Simulation summary

Sc2CN (R-3m, #166); GGA-PBE; lowest optical phonon at the zone centre (negative if imaginary): 210.9 cm⁻¹
NbBiBa2O6 (P4/mmm, #123); GGA-PBE; density of states within about 0.2 eV of the Fermi level: 0.124 states/eV per atom
MoAsBr (R3m, #160); r2SCAN+rVV10; lowest optical phonon at the zone centre (negative if imaginary): 145.0 cm⁻¹
MoSeTe, sheet, isotropic in-plane strain of +2.4%; GGA-PBEsol (remark: doubtful); ionization energy: 5.58 eV
protoenstatite (magnesium metasilicate), (010) in-plane biaxial strain of -3%; LDA; mean electron mass: 0.44 m_e
Co3Ni3Sb2 (P4mm), -0.5% uniaxial strain along [100]; GGA-PBEsol; density of states within about 0.2 eV of the Fermi level: 0.744 states/eV per atom; spin polarisation near the Fermi level: -24.34 %; largest spin moment on one atom: 0.542 μB; energy relative to the unstrained cell: 0.214 meV/atom; uniaxial stress, positive in tension: -1.115 GPa
W3Ge2Si4 (Fmm2, #42), (010) in-plane biaxial strain of +1.6%; TPSS (remark: doubtful); density of states within about 0.2 eV of the Fermi level: 0.139 states/eV per atom
HfZr3O8 (P-4m2), +0.8% uniaxial strain along [110]; PET-OMat-S (machine-learned potential); volume: 11.5 Å³/atom
KTaO3 (Pm-3m), -3% uniaxial strain along [111]; rVV10; energy relative to the unstrained cell: 9.631 meV/atom; uniaxial stress, positive in tension: -7.761 GPa
yttrium tantalate (Cmmm, #65); WC; volume: 13.1 Å³/atom; vs expt.: YTaO4 (P2/c): volume = 12.25 Å³/atom (diffraction)
Al2CuCo (P4/mmm, #123); GGA-PBEsol (remark: without LO-TO splitting); top optical phonon: 363 cm-1
La2Ag17 (R-3m), on the lattice of La2Zn17; rev-vdW-DF2; density of states within about 0.4 eV of the Fermi level: 0.427 states/eV per atom
AlGaN2 (P3m1, #156); GW (G₀W₀@PBE); calculated smallest direct gap: 4.047 eV
Ni7PdGe4Si4 (Pm, #6), (001) in-plane biaxial strain of +1.5%; r²SCAN; density of states within about 0.4 eV of the Fermi level: 0.310 states/eV per atom; energy relative to the unstrained cell: 3.725 meV/atom; mean in-plane stress, positive in tension: 2.876 GPa
cubic lanthanum manganite; WC; density of states within about 0.2 eV of the Fermi level: 0.233 states/eV per atom; spin polarisation near the Fermi level: -26.86 %; largest spin moment on one atom: 2.827 μB; vs expt.: LaMnO3 (perovskite, Pnma): ordered moment = 3.9 μB (for Mn)
Ni2Pt3Co (C2/m, #12), (001) in-plane biaxial strain of +0.75%; GGA-PBEsol; longest distance from Pt to its first shell of neighbours: 2.694 Å; strain normal to the (001) plane: -0.689 %